1. W3MoO12 (Pmm2), Ta substituting for W (site 2 of 2), 1 in 6: DFT-PBEsol (remark: doubtful) substitution energy -0.4 eV
2. (0 0 1)-oriented Ag2Pt3 surface (C2/m), 9.0 Å slab: PET-MAD-S 1.6 (machine-learned potential) surface formation energy 1.3 J/m²
3. SnSb2Te4 (R-3m), sheet, 1 layer: HSEsol calculated lowest direct band-gap energy E_dir 0.980 eV
4. (0 1 0)-oriented BaSeS surface (Cc), 9.8 Å slab: PBEsol+D3(BJ) CBM depth below vacuum 3.2 eV
5. GaAlSb2 (P-4m2): DFT-PBE V/N 30 Å3/atom
6. YNi2B2C (yttrium nickel borocarbide) (I4/mmm), (1 0 0)-oriented surface, 5.3 Å slab: DFT-PBE surface formation energy 2.1 J/m²
7. SnSiO4 (Cmmm), Bi incorporated on the Sn sublattice, 1 in every 4 substituted: mBJ (remark: doubtful) total spin moment per cell 0.500 Bohr magnetons, largest single-site spin moment (m_max) 0.108 Bohr magnetons
8. Nb2Mo2Se5Te3 (Pm), neutral Se vacancy (site 5 of 5), 24-atom cell, from the pure elements: DFT-PBE (remark: doubtful: it includes the strain energy of another functional's geometry) defect formation enthalpy ΔHf 2.3 eV
9. (0 1 0)-oriented Zn5HgTe6 surface (Cm), 13.0 Å slab: PBEsol+D3 (remark: doubtful: it includes the strain energy of another functional's geometry) surface formation energy 0.5 J/m²
10. AlGa3Sb2As2 (Pm): DFT-PBEsol Hill shear modulus 35.67 GPa, Hill-averaged Young's modulus 89.43 GPa, highest phonon frequency at q = 0 for the cell used in the calculation 347.1 cm^-1
11. (11-20)-oriented Y3C2Br surface (P-3m1), 7.2 Å slab: DFT (LDA) mean distance to the closest neighbouring atom 2.362 angstrom, slab thickness between the outermost nuclei 5.666 angstrom, separation of the closest pair of atoms 2.189 angstrom
12. Ge3Si3C2 (P3m1): LAK density of electronic states g(E) within roughly 0.4 eV on either side of the Fermi level 0.077 states/eV per atom
13. NaO4I (C2/c): DFT (LDA) calculated HOMO-LUMO gap 1.425 eV
14. MnVBe (Ama2): MACE-MPA-0 (machine-learned potential) heat of formation -0.2 eV per atom
15. Ta2PbSiC2Ge2 (P2): WC (remark: doubtful: the average over energy may be far from the value at the Fermi level itself, and can even change the other way) density of electronic states g(E) within roughly 0.4 eV on either side of the Fermi level 0.320 states/eV per atom
16. ε-FeSi (P213), (001) surface, 8.8 Å film: DFT-PBE (remark: doubtful: it includes the strain energy of another functional's geometry) surface formation energy 2.2 J/m²
17. PbNa (P4/mmm): MACE-MPA-0 (machine-learned potential) V/N 29 Å3/atom; vs experiment: PbNa (I41/acd): volume = 31.04 Å³/atom (diffraction)
18. CuCa2O2Br2 (I4/mmm), freestanding sheet, 3 ML: PBE+D3(BJ) (remark: doubtful) mean spacing of neighbouring layers 8.531 angstrom
19. ScInSi2O7 (C2): DFT-r2SCAN V/N 12 Å3/atom
20. Sb2SeTe2 (R3m), freestanding sheet, 1L: HSEsol calculated lowest direct band-gap energy E_dir 1.155 eV; vs experiment: bulk Sb2SeTe2 (R-3m): band gap = 0.34 eV (296 K, optical transmission)
21. Al2GaP2As (Imm2), (010) surface, 3.9 Å film: DFT-PBE calculated lowest direct band-gap energy E_dir 2.019 eV
22. rocksalt lanthanum arsenide: PBE+D3(BJ) (remark: doubtful) density of electronic states g(E) within roughly 0.2 eV on either side of the Fermi level 0.117 states/eV per atom
23. CdCoAs (P4/nmm), neutral missing As atom, relative to the pure elements, supercell of 24 atoms: optB88-vdW (remark: doubtful: it includes the strain energy of another functional's geometry) defect formation enthalpy ΔHf 0.9 eV
24. (1 1 0)-oriented TaZrC2 surface (P4/mmm), 6.9 Å slab: DFT (LDA) density of electronic states g(E) within roughly 0.2 eV on either side of the Fermi level 0.282 states/eV per atom
25. NaLaTi2O6 (sodium lanthanum titanate) (Cmmm): DFT-r2SCAN V/N 12 Å3/atom
26. alpha-TeO2 (P41212), neutral O interstitial, 24-atom cell: HSE06@PBE calculated maximum gap around the Fermi energy 3.167 eV, calculated HOMO-LUMO gap 3.167 eV; vs experiment: undoped TeO2 (α, P41212): optical gap = 3.75 eV
27. rocksalt indium nitride (Fm-3m), neutral missing In atom, supercell of 32 atoms, under indium-rich conditions: PW91 (remark: doubtful: it includes the strain energy of another functional's geometry) defect formation enthalpy ΔHf 3.4 eV
28. SnGeBi4Te8 (C2/m): DFT (LDA) direction-averaged hole mass mh (harmonic mean) 0.085 mₑ
29. (11-20)-oriented Zn3SeTe2 surface (P3m1), 6.4 Å slab: PBEsol+D3 ionization potential (IP) 5.4 eV
30. C11b Pd2Hf, neutral missing Pd atom, (001)-oriented, in-plane biaxial strain of +2.4%, supercell size 27 atoms: DFT-PBE density of electronic states g(E) within roughly 0.4 eV on either side of the Fermi level 0.556 states/eV per atom
31. RhTe2 (Pnnm): DFT-PBEsol V/N 24 Å3/atom; vs experiment: RhTe2 (Pa-3): volume = 22.27 Å³/atom (diffraction)
32. In3Al2P4Sb (Cm): PET-OMat-S+D3(BJ) (machine-learned potential) heat of formation -0.3 eV per atom